Relaxed structures from a DFT study of interstitial Si in PbS (Fm-3m)

They can include metastable forms and reference structures, such as a clean host or a free molecule. Learned potentials proposed many of the starting structures, and made any amorphous part.

A periodic cell (Pb27S27Si, charge +2), relaxed in r2SCAN+rVV10 with forces of up to 0.21 eV/Å left:
55
Lattice="8.9129 0 -8.9129 0 8.9129 -8.9129 8.9129 8.9129 0" pbc="T T T"
Si 9.549 9.515 -17.187
S 9.084 9.094 -15.133
S 14.896 14.857 -14.909
S 11.945 11.933 -14.795
Pb 14.862 11.929 -14.829
Pb 11.935 14.893 -14.804
Pb 12.061 8.958 -14.68
S 8.869 5.949 -11.851
Pb 8.87 8.858 -11.893
S 14.887 11.768 -11.855
S 8.943 11.894 -11.851
Pb 11.911 11.933 -11.876
Pb 14.849 14.829 -11.89
S 6.006 8.836 -11.824
S 11.904 8.926 -11.775
S 11.83 14.859 -11.845
S 8.704 8.709 -9.115
S 5.977 5.948 -8.957
Pb 8.839 5.942 -8.988
Pb 5.932 8.859 -8.954
Pb 11.986 3.132 -8.906
Pb 14.68 5.851 -8.898
S 11.884 6.038 -8.863
Pb 11.802 8.961 -8.864
Pb 8.881 11.834 -8.946
S 5.974 11.894 -8.885
Pb 14.779 11.883 -8.906
S 11.936 11.995 -8.851
Pb 11.863 14.849 -8.891
S 9.034 2.615 -8.79
S 9.041 14.576 -8.791
S 14.54 9.029 -8.713
S 2.689 9.094 -8.744
Pb 5.916 5.919 -5.95
Pb 8.963 8.959 -6.02
Pb 8.936 14.846 -5.967
Pb 5.926 0.031 -5.914
Pb 2.999 3.028 -5.915
S 6.009 2.988 -5.922
S 3.01 5.997 -5.904
S 8.965 6.039 -5.945
S 6.054 8.925 -5.925
S 8.974 11.993 -5.892
Pb 8.92 3.131 -5.84
S 11.997 8.972 -5.83
S 9.117 9.027 -3.281
Pb 8.928 5.851 -3.147
Pb 5.81 8.882 -3.103
Pb 3 0.033 -2.987
Pb 5.901 2.962 -3.012
S 5.864 5.817 -3.046
Pb 2.961 5.92 -2.996
Pb 8.92 11.882 -3.048
S 2.992 2.988 -2.905
Pb 8.001 8.049 -0.908

A periodic cell (Pb27S27Si, charge +4), relaxed in r2SCAN+rVV10 with forces of up to 0.14 eV/Å left:
55
Lattice="8.9129 0 -8.9129 0 8.9129 -8.9129 8.9129 8.9129 0" pbc="T T T"
Pb 17.8 17.793 -17.776
Si 13.334 13.302 -16.321
S 12.091 12.116 -15.066
S 14.573 14.508 -15.075
Pb 8.936 5.951 -14.805
Pb 5.959 8.899 -14.787
S 8.892 8.898 -14.849
Pb 11.87 8.871 -14.811
Pb 8.86 11.838 -14.794
S 8.88 5.913 -11.859
Pb 11.845 5.945 -11.906
S 11.847 8.889 -11.89
Pb 5.945 11.839 -11.884
S 8.875 11.875 -11.867
Pb 17.799 11.877 -11.857
Pb 8.888 14.84 -11.852
Pb 11.877 17.797 -11.857
Pb 5.938 5.949 -11.807
S 5.89 8.895 -11.846
Pb 8.897 8.889 -11.844
Pb 14.838 8.895 -11.835
Pb 11.831 11.831 -11.828
S 11.852 14.818 -11.765
S 14.806 11.875 -11.744
S 6.009 6.043 -8.978
S 11.746 11.699 -9.001
S 8.767 2.961 -8.886
Pb 8.842 5.949 -8.894
S 2.918 8.717 -8.916
Pb 5.936 8.875 -8.871
S 8.852 8.892 -8.894
Pb 11.842 8.891 -8.896
S 14.788 9.041 -8.875
Pb 8.914 11.83 -8.907
Pb 14.823 11.867 -8.874
S 8.982 14.817 -8.89
Pb 11.844 14.808 -8.894
S 12.097 5.603 -8.652
S 5.676 12.121 -8.657
S 11.866 9.034 -5.953
Pb 5.937 5.904 -5.89
S 8.788 5.913 -5.921
S 5.912 8.719 -5.91
Pb 8.908 8.896 -5.905
S 8.998 11.878 -5.935
Pb 11.866 11.869 -5.919
S 6.021 2.793 -5.811
S 2.847 6.041 -5.822
Pb 11.57 6.234 -5.629
Pb 6.236 11.528 -5.595
S 2.943 2.958 -3.062
S 5.906 5.912 -3.036
S 8.869 8.906 -2.96
Pb 2.622 2.608 -0.291
Pb 6.207 6.237 -0.258

A periodic cell (Pb27S27Si), relaxed in r2SCAN+rVV10:
55
Lattice="8.9129 0 -8.9129 0 8.9129 -8.9129 8.9129 8.9129 0" pbc="T T T"
S 8.987 8.878 -14.927
Pb 5.984 8.915 -14.8
S 11.995 12.136 -14.846
S 14.911 14.838 -14.788
Pb 15.479 12.146 -14.215
S 11.819 8.881 -11.964
S 8.787 11.91 -12.005
S 8.884 5.971 -11.91
Pb 11.837 5.969 -11.928
Pb 8.885 8.898 -11.898
Pb 11.806 11.848 -11.873
Pb 5.901 11.866 -11.853
Pb 17.787 11.895 -11.916
S 11.838 14.834 -11.941
Pb 5.878 5.988 -11.791
S 5.866 8.884 -11.804
Pb 14.824 8.873 -11.833
S 14.57 11.866 -11.546
S 2.8 8.711 -9.071
S 8.823 2.941 -9.044
S 11.811 5.802 -8.976
Pb 8.858 5.967 -8.953
S 8.816 8.873 -8.973
Pb 8.91 11.844 -8.981
S 11.826 11.762 -8.959
S 8.846 14.826 -8.953
Pb 11.801 14.812 -8.986
Pb 14.784 6.018 -8.872
S 5.865 6.051 -8.85
Pb 11.85 8.882 -8.94
Pb 5.868 2.958 -8.798
Pb 5.837 8.89 -8.826
S 14.755 8.998 -8.821
S 5.936 12.125 -8.779
Si 4.779 11.172 -7.077
S 9.238 11.857 -6.218
Pb 3.075 2.962 -6.008
Pb 8.929 2.951 -5.977
S 8.97 5.937 -5.974
Pb 0.079 5.986 -6
Pb 11.913 6.022 -6.006
S 3.025 6.055 -6.008
Pb 3.037 8.89 -6.039
Pb 8.954 8.871 -5.964
S 11.975 9.007 -6.028
Pb 5.979 5.915 -5.895
S 6.096 2.876 -5.772
S 6.111 8.687 -5.775
S 2.834 2.949 -3.055
Pb 8.858 5.937 -3.02
Pb 11.831 8.844 -3.015
S 8.85 8.935 -3.03
S 5.905 5.944 -2.906
Pb 2.7 2.909 -0.263
Pb 8.86 8.842 -0.046

A periodic cell (Pb27S27Si, atomic moments summing to 1 μB), relaxed in r2SCAN+rVV10:
55
Lattice="8.9129 0 -8.9129 0 8.9129 -8.9129 8.9129 8.9129 0" pbc="T T T"
Si 13.353 12.531 -16.301
S 11.889 11.62 -14.859
Pb 8.927 5.981 -14.821
Pb 5.981 8.929 -14.76
S 8.958 8.916 -14.831
S 15.007 15.073 -14.651
S 8.889 5.903 -11.853
Pb 11.839 5.978 -11.904
Pb 8.881 8.909 -11.86
S 11.851 8.911 -11.92
S 8.878 11.835 -11.867
Pb 11.838 11.897 -11.862
Pb 17.796 11.878 -11.859
S 11.863 14.862 -11.946
Pb 5.92 5.982 -11.815
S 5.911 8.914 -11.786
Pb 14.82 8.858 -11.789
Pb 5.924 11.896 -11.85
S 14.776 11.878 -11.644
S 11.687 6.151 -9.051
Pb 11.787 8.93 -8.954
S 2.872 8.989 -8.957
S 11.726 11.989 -9.013
S 8.68 2.971 -8.862
Pb 8.836 5.981 -8.903
S 8.821 8.918 -8.892
Pb 17.725 8.858 -8.886
S 5.88 11.62 -8.853
Pb 8.879 11.899 -8.904
Pb 11.807 14.849 -8.934
S 8.792 14.869 -8.881
S 5.815 5.821 -8.78
Pb 14.742 5.959 -8.811
Pb 5.863 8.805 -8.833
S 14.762 8.777 -8.816
Pb 14.712 11.858 -8.775
S 3.054 5.82 -6.01
Pb 11.927 5.958 -6.003
Pb 2.995 8.805 -5.965
S 11.93 8.777 -5.979
S 9.099 11.879 -5.968
Pb 11.966 11.857 -6.029
Pb 8.892 2.985 -5.906
Pb 5.954 5.938 -5.875
S 8.988 5.954 -5.92
Pb 8.953 8.86 -5.922
S 6.044 3.085 -5.785
S 5.993 9.006 -5.838
Pb 6.335 11.804 -5.494
S 2.971 2.965 -3.147
Pb 8.879 5.937 -2.952
Pb 11.856 8.857 -3.018
S 8.883 8.879 -2.946
S 5.909 5.953 -2.844
Pb 2.537 2.878 -0.377

A periodic cell (Pb27S27Si, charge +1, atomic moments summing to 0.5 μB), relaxed in r2SCAN+rVV10 with forces of up to 0.23 eV/Å left:
55
Lattice="8.9129 0 -8.9129 0 8.9129 -8.9129 8.9129 8.9129 0" pbc="T T T"
S 11.986 12.134 -14.97
S 9.036 8.897 -14.899
Pb 8.909 11.856 -14.86
Pb 5.981 8.871 -14.805
S 14.929 14.717 -14.77
Pb 15.475 12.083 -14.224
S 11.843 8.91 -11.984
S 8.814 11.911 -11.969
S 11.847 14.846 -11.953
S 8.882 5.966 -11.907
Pb 11.852 5.986 -11.928
Pb 8.886 8.906 -11.895
Pb 5.928 11.854 -11.879
Pb 11.826 11.862 -11.891
Pb 17.816 11.888 -11.884
Pb 5.899 5.997 -11.78
S 5.889 8.895 -11.754
S 14.613 11.879 -11.6
Pb 11.563 2.965 -9.225
S 8.778 2.975 -9.024
S 11.791 5.816 -8.997
S 2.826 8.737 -9.047
Pb 11.835 8.881 -8.955
S 11.767 11.758 -9.018
Pb 8.896 11.861 -8.954
Pb 11.803 14.832 -8.983
Pb 8.862 5.987 -8.935
S 5.859 6.054 -8.851
S 8.8 8.909 -8.943
S 8.833 14.842 -8.94
Pb 5.854 2.971 -8.821
Pb 14.787 6.037 -8.849
Pb 5.863 8.849 -8.849
S 14.741 9.03 -8.784
S 5.818 12.129 -8.803
Si 4.751 11.196 -7.123
S 9.189 11.876 -6.167
Pb 3.055 2.974 -6.021
S 8.992 5.915 -5.971
Pb 0.091 6 -5.976
Pb 11.937 6.04 -6.001
S 3.026 6.057 -6.014
Pb 8.938 8.85 -5.951
Pb 3.022 8.853 -6.015
S 12.008 9.033 -6.046
Pb 5.997 5.89 -5.879
S 6.084 2.784 -5.794
S 6.124 8.613 -5.758
S 2.843 2.978 -3.095
Pb 8.877 5.947 -2.997
S 8.878 8.949 -2.994
Pb 11.835 8.852 -3.012
S 5.902 5.917 -2.885
Pb 5.923 8.849 -2.939
Pb 8.864 8.851 -0.041

A periodic cell (Pb27S27Si, charge +3, atomic moments summing to 0.4 μB), relaxed in r2SCAN+rVV10:
55
Lattice="8.9129 0 -8.9129 0 8.9129 -8.9129 8.9129 8.9129 0" pbc="T T T"
Pb 17.797 17.796 -17.781
Si 13.328 13.254 -16.328
S 12.066 12.102 -15.05
S 14.565 14.491 -15.088
S 8.902 8.888 -14.851
Pb 8.938 5.947 -14.804
Pb 5.962 8.912 -14.782
Pb 11.875 8.896 -14.809
Pb 8.891 11.849 -14.806
S 8.886 5.912 -11.856
Pb 11.843 5.942 -11.905
S 11.852 8.876 -11.897
Pb 5.935 11.848 -11.854
Pb 11.842 11.841 -11.857
S 8.877 11.865 -11.865
Pb 17.797 11.857 -11.858
Pb 8.887 14.819 -11.854
Pb 11.876 17.798 -11.858
Pb 5.94 5.947 -11.803
S 5.891 8.886 -11.839
Pb 8.902 8.902 -11.841
Pb 14.838 8.898 -11.83
S 11.853 14.826 -11.764
S 14.801 11.873 -11.731
S 5.999 6.054 -8.973
S 11.731 11.704 -9.008
S 8.745 2.953 -8.876
Pb 8.839 5.944 -8.899
S 2.918 8.724 -8.911
Pb 5.933 8.898 -8.866
S 8.846 8.88 -8.889
Pb 11.846 8.902 -8.897
S 14.788 9.036 -8.873
Pb 8.882 11.845 -8.899
Pb 14.792 11.879 -8.854
S 8.98 14.828 -8.889
Pb 11.838 14.802 -8.903
S 5.69 12.102 -8.68
S 12.098 5.593 -8.646
S 11.869 9.035 -5.955
Pb 5.942 5.904 -5.887
S 8.791 5.923 -5.914
S 5.917 8.729 -5.909
Pb 8.912 8.899 -5.903
S 9.014 11.875 -5.939
Pb 11.888 11.88 -5.949
S 6.029 2.8 -5.803
S 2.853 6.052 -5.831
Pb 11.579 6.229 -5.632
Pb 6.267 11.553 -5.563
S 2.953 2.953 -3.082
S 5.912 5.924 -3.035
S 8.87 8.865 -2.961
Pb 2.586 2.626 -0.332
Pb 6.2 6.229 -0.248

A periodic cell (Pb64S64Si, charge +3, atomic moments summing to 0.4 μB), relaxed in r2SCAN+rVV10:
129
Lattice="-11.8838 0 11.8838 0 11.8838 11.8838 -11.8838 11.8838 0" pbc="T T T"
Pb -5.941 5.937 0.008
S -5.999 5.874 2.913
Pb -5.925 2.956 2.987
S -2.893 2.96 2.979
Pb -0.065 2.973 2.96
Pb -8.905 5.937 2.97
Pb -3.001 5.942 2.984
Pb -11.897 8.923 2.993
Pb -5.928 8.87 2.984
S -8.911 8.976 2.974
Pb -8.903 11.806 2.97
Pb -14.827 11.856 3.002
S -11.879 11.879 2.965
Pb -5.928 5.944 5.912
S -2.975 5.916 5.938
S -11.878 8.914 5.944
S -5.939 8.899 5.941
Pb -11.869 11.876 5.941
S -8.893 11.878 5.948
S -11.87 14.859 5.932
S -5.934 2.967 6.017
S -8.911 5.933 6.02
Pb -11.893 5.956 5.962
Pb -14.843 8.898 5.95
Pb -8.926 8.92 5.963
Pb -2.949 8.912 5.964
Pb -5.934 11.811 6.015
Pb -17.794 11.862 5.971
S -14.837 11.863 5.958
Pb -14.83 14.823 5.97
Pb -8.895 14.854 6.017
Pb -11.944 17.817 6.014
S -8.929 2.952 8.794
Pb -5.951 2.974 8.843
Pb -8.904 5.926 8.839
S -5.923 5.943 8.796
S -8.913 14.851 8.839
S -11.876 5.921 8.92
Pb -14.835 5.956 8.901
Pb -17.802 8.923 8.901
S -14.853 8.914 8.917
Pb -11.884 8.901 8.913
S -8.908 8.903 8.918
S -2.967 8.913 8.918
Pb -0.009 8.914 8.903
Pb -5.941 8.972 8.853
S -17.832 11.881 8.919
Pb -14.856 11.876 8.926
S -11.888 11.867 8.908
Pb -8.931 11.863 8.896
S -5.946 11.883 8.921
Pb -2.954 11.861 8.91
Pb -11.898 14.827 8.893
S -14.862 14.859 8.928
Pb -14.782 17.817 8.851
S -11.87 17.804 8.926
Pb -5.932 14.839 8.958
Pb -8.914 17.828 8.951
Pb -9.231 2.645 11.565
Pb -5.622 6.251 11.57
S -12.003 2.95 11.868
S -14.776 5.93 11.885
Pb -11.954 5.926 11.893
Pb -14.832 8.922 11.869
S -11.878 8.9 11.888
S -17.823 8.977 11.886
Pb -8.899 8.975 11.896
S -5.931 9.018 11.879
S -20.795 11.767 11.883
Pb -17.822 11.806 11.896
S -8.906 11.803 11.89
S -14.846 11.875 11.902
Pb -11.899 11.857 11.865
Pb -5.927 11.912 11.882
S -2.967 11.876 11.903
S -11.959 14.845 11.881
Pb -8.918 14.841 11.879
Pb -3.006 14.833 11.881
Pb -14.784 14.851 11.901
S -14.733 17.82 11.873
Pb -11.845 17.827 11.881
S -8.85 17.758 11.947
Pb -14.782 20.85 11.895
S -11.876 20.781 11.888
Pb -8.916 20.753 11.882
Pb -11.943 23.692 11.891
S -6.006 14.91 11.953
S -8.656 5.692 12.139
S -18.074 15.083 12.131
Si -19.309 16.324 13.371
S -20.548 15.083 14.607
S -18.078 17.577 14.603
S -11.875 11.879 14.848
S -8.844 14.91 14.79
S -12 5.938 14.874
S -14.856 8.897 14.857
Pb -11.943 8.968 14.854
S -8.917 9.018 14.865
Pb -5.945 8.974 14.853
S -17.815 11.768 14.867
Pb -14.783 11.812 14.862
S -5.937 11.805 14.859
Pb -8.914 11.911 14.87
S -14.731 14.834 14.877
Pb -11.839 14.835 14.866
Pb -14.777 17.811 14.856
S -11.956 17.816 14.861
S -14.855 20.783 14.858
Pb -9.226 6.252 15.175
Pb -17.5 14.531 15.18
S -11.879 8.913 17.829
S -14.839 11.86 17.842
Pb -11.886 11.861 17.84
S -8.895 11.879 17.829
Pb -8.912 14.835 17.789
S -11.865 14.858 17.816
S -14.852 17.8 17.827
S -17.822 20.787 17.827
S -17.802 14.836 17.949
Pb -14.779 14.847 17.898
S -20.806 17.825 17.948
Pb -17.823 17.81 17.906
Pb -20.786 20.853 17.896
Pb -11.95 14.851 20.732
S -17.818 17.82 20.724
Pb -20.791 23.694 20.735
S -11.886 11.864 20.793
S -14.866 14.858 20.813
S -20.791 20.784 20.804

A periodic cell (Pb64S64Si, charge +2), relaxed in r2SCAN+rVV10:
129
Lattice="-11.8838 0 11.8838 0 11.8838 11.8838 -11.8838 11.8838 0" pbc="T T T"
S -11.77 12.023 2.649
Pb -5.952 2.989 2.976
S -2.973 2.992 2.976
Pb -8.915 5.949 2.973
S -5.951 5.952 2.962
S -8.912 8.928 2.977
Pb -8.912 2.989 5.938
S -5.949 2.979 5.939
Pb -5.96 5.942 5.927
S -2.985 5.937 5.923
Pb -0.019 5.943 5.929
Pb -11.901 5.965 5.95
S -8.925 5.953 5.938
Pb -8.939 8.905 5.948
S -5.967 8.922 5.92
Pb -3.027 8.878 5.92
Pb -5.963 11.889 5.926
Pb -3.002 2.966 5.952
S -11.897 8.924 5.993
Pb -17.822 11.887 5.951
S -14.87 11.89 5.999
Pb -11.897 11.89 6.002
S -8.933 11.899 5.973
S -11.889 14.859 5.98
S -3.08 8.823 8.809
S -11.857 11.93 8.773
S -8.913 2.993 8.917
Pb -5.938 2.966 8.887
S -5.965 5.936 8.903
Pb -3.03 5.936 8.859
S -11.895 6.013 8.9
Pb -8.941 5.964 8.887
S -14.914 8.875 8.859
Pb -11.908 8.899 8.876
S -8.975 8.927 8.911
Pb -5.968 8.877 8.86
S -17.771 11.889 8.9
Pb -14.893 11.879 8.878
Pb -8.948 11.887 8.903
S -5.949 11.889 8.888
S -14.862 14.815 8.912
Pb -11.897 14.847 8.906
S -8.925 14.865 8.931
S -11.895 17.842 8.885
Pb -0.942 10.969 10.948
Pb -8.788 3.12 11.885
Pb -5.96 5.943 11.871
Pb -17.823 5.965 11.872
S -14.873 6.011 11.876
Pb -11.894 6.019 11.878
S -8.938 5.988 11.884
S -11.859 8.791 11.914
Pb -3.16 8.752 11.89
S -17.78 8.92 11.874
Pb -14.898 8.897 11.863
Pb -8.946 8.923 11.871
S -5.952 8.907 11.873
Pb -17.771 11.89 11.876
S -15.005 11.928 11.913
Pb -11.901 11.886 11.875
S -9.06 11.906 11.89
Pb -6.04 11.893 11.88
S -11.876 14.735 11.9
Pb -14.869 14.845 11.875
S -17.794 14.856 11.884
Pb -8.931 14.861 11.881
S -5.928 14.876 11.883
Pb -3.047 14.853 11.898
Pb -11.893 17.747 11.88
S -14.888 17.842 11.876
S -8.921 17.859 11.882
Pb -8.941 20.747 11.897
S -11.763 2.665 12.012
S -21.126 12.024 12.007
S -3.265 12.048 12.034
S -11.745 20.53 12.025
Si -23.188 12.487 12.472
S -11.888 11.905 14.715
Pb -14.887 5.964 14.832
S -11.889 5.989 14.835
Pb -17.826 8.903 14.833
S -14.862 8.927 14.798
Pb -11.901 8.924 14.828
S -8.924 8.944 14.849
S -17.803 11.899 14.837
Pb -14.871 11.888 14.824
Pb -8.928 11.893 14.845
Pb -3.045 11.913 14.833
S -14.843 14.864 14.847
Pb -11.891 14.862 14.843
S -17.832 17.839 14.846
Pb -11.875 20.747 14.831
S -14.868 20.805 14.786
Pb -5.957 8.92 14.868
S -5.934 11.896 14.857
S -20.784 14.884 14.873
Pb -17.817 14.891 14.874
S -8.919 14.865 14.853
Pb -14.867 17.831 14.867
Pb -20.782 17.855 14.873
S -11.891 17.859 14.851
Pb -11.888 3.12 14.985
Pb -20.671 11.897 14.986
Pb -11.893 11.893 17.735
S -11.898 8.909 17.822
Pb -8.903 8.922 17.816
S -14.883 11.89 17.824
S -8.914 11.896 17.843
Pb -20.782 14.89 17.841
S -17.833 14.864 17.823
Pb -14.87 14.889 17.816
S -11.89 14.877 17.847
S -20.809 17.84 17.824
Pb -17.831 17.841 17.824
S -14.868 17.834 17.82
S -17.837 20.805 17.819
Pb -14.868 20.804 17.815
S -11.737 12.047 20.511
Pb -11.88 8.753 20.615
Pb -15.045 11.905 20.613
Pb -8.938 11.913 20.731
Pb -11.874 14.854 20.728
S -14.871 14.8 20.787
Pb -17.84 14.888 20.787
Pb -20.789 17.831 20.79
S -17.834 17.835 20.788
Pb -14.872 17.831 20.784
S -20.869 20.805 20.788
Pb -17.84 20.805 20.788

A periodic cell (Pb64S64Si, charge +4), relaxed in r2SCAN+rVV10:
129
Lattice="-11.8838 0 11.8838 0 11.8838 11.8838 -11.8838 11.8838 0" pbc="T T T"
Pb -5.94 5.935 0.008
S -5.999 5.874 2.912
S -2.889 2.968 2.973
Pb -0.08 2.972 2.971
Pb -8.903 5.935 2.972
Pb -2.993 5.947 2.988
Pb -11.897 8.926 2.999
Pb -5.927 8.876 2.986
S -8.901 8.981 2.969
Pb -8.894 11.792 2.964
Pb -14.826 11.857 3.002
S -11.877 11.879 2.969
Pb -5.924 5.947 5.918
S -2.972 5.931 5.94
Pb -14.848 8.911 5.949
S -5.941 8.902 5.944
S -14.848 11.876 5.95
S -8.901 11.882 5.942
S -11.877 14.854 5.948
S -5.939 2.968 6.02
S -8.906 5.933 6.02
Pb -11.895 5.959 5.965
S -11.88 8.908 5.951
Pb -8.929 8.927 5.965
Pb -5.936 11.812 6.017
Pb -17.796 11.857 5.97
Pb -11.88 11.876 5.95
Pb -14.827 14.825 5.969
Pb -8.9 14.856 6.032
Pb -11.941 17.819 6.011
S -8.914 2.955 8.799
Pb -5.942 2.973 8.831
Pb -8.901 5.931 8.83
S -5.926 5.944 8.801
Pb -5.938 8.974 8.85
S -8.903 14.852 8.843
S -11.874 5.929 8.923
Pb -14.832 5.959 8.901
Pb -17.797 8.927 8.899
S -14.846 8.908 8.916
Pb -11.879 8.911 8.917
S -8.9 8.905 8.917
S -2.963 8.908 8.917
S -17.828 11.88 8.919
Pb -14.847 11.877 8.917
S -11.881 11.875 8.916
Pb -8.932 11.857 8.895
S -5.943 11.883 8.922
Pb -11.899 14.825 8.897
S -14.849 14.855 8.921
Pb -14.786 17.819 8.855
S -11.872 17.815 8.925
Pb -8.918 17.832 8.947
Pb -5.927 14.84 8.951
Pb -9.224 2.648 11.571
Pb -5.621 6.252 11.573
S -11.996 2.955 11.883
S -14.774 5.933 11.89
Pb -11.966 5.93 11.895
Pb -14.83 8.927 11.868
S -11.879 8.904 11.897
S -17.827 8.982 11.895
Pb -8.901 8.993 11.894
S -5.931 9.023 11.883
S -20.8 11.758 11.879
Pb -17.832 11.792 11.902
S -8.905 11.801 11.891
S -14.854 11.88 11.897
Pb -11.901 11.857 11.865
Pb -5.93 11.91 11.884
S -2.971 11.883 11.895
Pb -8.901 14.848 11.894
Pb -2.997 14.839 11.881
Pb -14.762 14.856 11.897
S -11.951 14.851 11.893
S -14.733 17.828 11.878
Pb -11.848 17.831 11.879
S -11.876 20.786 11.895
Pb -8.916 20.76 11.879
Pb -14.782 20.857 11.891
Pb -11.947 23.695 11.89
S -5.998 14.908 11.95
S -8.843 17.758 11.951
S -8.658 5.679 12.136
S -18.068 15.097 12.136
Si -19.305 16.329 13.373
S -20.542 15.096 14.61
S -18.068 17.563 14.611
S -8.845 14.907 14.797
S -11.994 5.944 14.871
S -14.852 8.901 14.855
Pb -11.946 8.973 14.858
S -8.914 9.022 14.866
Pb -5.943 8.993 14.854
S -17.812 11.758 14.867
Pb -14.779 11.811 14.861
S -5.941 11.802 14.856
S -11.874 11.881 14.854
Pb -8.912 11.91 14.866
S -14.73 14.838 14.869
Pb -11.845 14.84 14.869
Pb -5.941 14.848 14.854
Pb -14.761 17.813 14.855
S -11.952 17.816 14.859
S -14.85 20.787 14.853
Pb -9.222 6.251 15.174
Pb -17.503 14.532 15.177
Pb -14.834 8.925 17.846
S -11.879 8.908 17.833
S -14.849 11.877 17.832
Pb -11.893 11.863 17.848
S -8.902 11.884 17.824
Pb -8.915 14.839 17.798
S -11.873 14.854 17.828
S -14.854 17.814 17.826
S -17.827 20.789 17.831
S -17.811 14.84 17.949
Pb -14.779 14.85 17.901
S -20.802 17.83 17.946
Pb -17.824 17.815 17.918
Pb -20.789 20.858 17.898
Pb -11.948 14.849 20.732
S -17.822 17.817 20.726
Pb -20.791 23.695 20.732
Pb -11.892 8.925 20.788
Pb -14.832 11.864 20.787
S -11.879 11.877 20.801
S -14.853 14.854 20.808
S -20.785 20.786 20.804

A periodic cell (Pb27S27Si, charge +2), relaxed in r2SCAN+rVV10:
55
Lattice="8.9129 0 -8.9129 0 8.9129 -8.9129 8.9129 8.9129 0" pbc="T T T"
Pb 14.489 12.158 -15.234
S 9.025 8.763 -14.927
Pb 11.868 14.816 -14.863
S 14.859 15.004 -14.875
Pb 8.879 11.829 -14.787
S 11.763 11.846 -14.837
S 15.077 11.662 -12.041
S 8.952 6.095 -11.863
Pb 3.031 8.878 -11.876
Pb 8.944 8.933 -11.867
S 11.82 8.887 -11.89
Pb 6.023 11.838 -11.94
Pb 11.926 11.879 -11.881
Pb 8.941 14.815 -11.87
Pb 14.86 14.806 -11.911
S 11.942 14.867 -11.89
S 5.884 8.765 -11.792
S 9.063 12.027 -11.754
Pb 14.607 8.6 -11.635
Pb 9.346 3.279 -11.476
S 5.977 11.85 -9.054
Pb 5.919 8.863 -8.977
S 8.916 8.886 -8.995
S 5.97 5.935 -8.942
Pb 8.912 5.918 -8.905
S 11.914 5.987 -8.902
Pb 0.03 8.872 -8.863
S 2.976 8.91 -8.929
Pb 11.882 8.92 -8.915
Pb 8.934 11.873 -8.895
S 11.898 11.872 -8.913
Pb 14.844 11.872 -8.933
Pb 5.949 14.818 -8.946
Pb 11.871 14.808 -8.937
S 8.919 14.856 -8.87
S 14.863 8.882 -8.827
S 8.876 2.939 -8.743
Pb 9.186 8.589 -6.21
S 5.851 3.112 -6.053
Pb 5.898 5.884 -5.999
Pb 2.923 8.86 -5.987
Pb 14.84 8.917 -5.973
Pb 11.88 11.867 -5.963
S 8.902 5.787 -5.899
S 2.958 5.93 -5.929
S 11.994 8.877 -5.945
Pb 8.904 14.809 -5.949
S 8.772 11.663 -5.748
S 6.266 9.297 -5.64
Si 7.511 10.569 -4.396
S 8.713 9.24 -3.193
S 3.166 2.939 -3.017
S 6.002 5.794 -2.996
Pb 2.992 5.909 -2.987
Pb 2.975 2.975 -0.011

A periodic cell (Pb27S27Si, charge +4), relaxed in HSE06 with forces of up to 0.10 eV/Å left:
55
Lattice="8.9129 0 -8.9129 0 8.9129 -8.9129 8.9129 8.9129 0" pbc="T T T"
Pb 17.8 17.797 -17.779
Si 13.335 13.304 -16.319
S 12.091 12.119 -15.065
S 14.574 14.508 -15.075
S 8.888 8.896 -14.851
Pb 8.952 5.953 -14.796
Pb 5.959 8.915 -14.784
Pb 11.86 8.858 -14.8
Pb 8.84 11.831 -14.79
Pb 8.888 2.965 -11.853
S 8.878 5.917 -11.86
Pb 11.835 5.949 -11.921
S 5.891 8.894 -11.851
S 11.846 8.891 -11.888
Pb 5.951 11.829 -11.905
S 8.875 11.872 -11.867
Pb 8.894 14.84 -11.853
Pb 11.878 17.795 -11.857
Pb 5.943 5.952 -11.786
Pb 8.899 8.883 -11.843
Pb 14.841 8.897 -11.832
Pb 11.826 11.827 -11.808
S 11.852 14.823 -11.767
S 14.809 11.873 -11.748
S 6.011 6.044 -8.982
S 11.745 11.698 -8.997
S 8.77 2.958 -8.885
Pb 8.822 5.951 -8.905
S 2.914 8.723 -8.916
Pb 5.943 8.856 -8.883
S 8.852 8.892 -8.894
Pb 11.843 8.907 -8.897
S 14.792 9.033 -8.882
Pb 8.933 11.824 -8.916
Pb 14.836 11.854 -8.889
S 8.98 14.824 -8.89
Pb 11.834 14.823 -8.912
S 5.674 12.121 -8.656
S 12.098 5.602 -8.647
Pb 5.949 5.917 -5.884
S 8.79 5.918 -5.92
S 5.914 8.723 -5.912
Pb 8.912 8.895 -5.9
S 11.858 9.028 -5.949
S 8.995 11.873 -5.933
Pb 11.854 11.852 -5.907
S 6.023 2.791 -5.811
S 2.845 6.044 -5.821
Pb 11.576 6.223 -5.632
Pb 6.224 11.542 -5.604
S 2.944 2.957 -3.058
S 5.91 5.916 -3.038
S 8.866 8.908 -2.962
Pb 2.628 2.621 -0.284
Pb 6.199 6.226 -0.249
